Simulation summary

According to DFT (PBEsol), lithium barium phosphide (LiBaP) [Cmcm] has an incompressibility of 43 GPa.
According to DFT (PBEsol), SrGeF6 [Fm-3m] has an E_form of -3.09 eV atom⁻¹.
At the DFT (PBEsol) level, intermetallic ZrIn2Ga [I4/mmm] shows a lowest zone-center optical phonon frequency (negative if imaginary) of 88.14 cm⁻¹.
At the r2SCAN+rVV10 level, ordered HfS1.25Te0.75 [P3m1] (in the Ti4S5Te3 lattice) (remark: without LO-TO splitting) shows a maximum zone-center phonon frequency (no LO-TO splitting) of 359 cm⁻¹.
At the PET-MAD-S 1.6 (machine-learned potential) level, Li2ZnGeSe4 [I-42m] shows an atomic volume of 23.1 Å³/atom. In the lab, Li2ZnGeSe4 (Pc) shows a volume of 23.15 Å³/atom (296 K, diffraction).
At the mBEEF level, aluminum nitride (AlN) [Fm-3m] ((001) biaxial strain, ε = -1.2%) shows a strain energy of 4.274 meV/atom and a mean in-plane stress σ∥ (positive = tensile) of -6.655 GPa.
At the GFN1-xTB (tight binding) level, ordered Sn0.5Ge0.5 [Imm2] (+1.12% [010]/[100] shear strain) shows a strain energy of 0.229 meV/atom and a stress in shear of 0.234 GPa.
At the rVV10 level, Hf2SnSSe5 [P3m1] (remark: without LO-TO splitting) shows a maximum zone-center phonon frequency (no LO-TO splitting) of 280 cm⁻¹.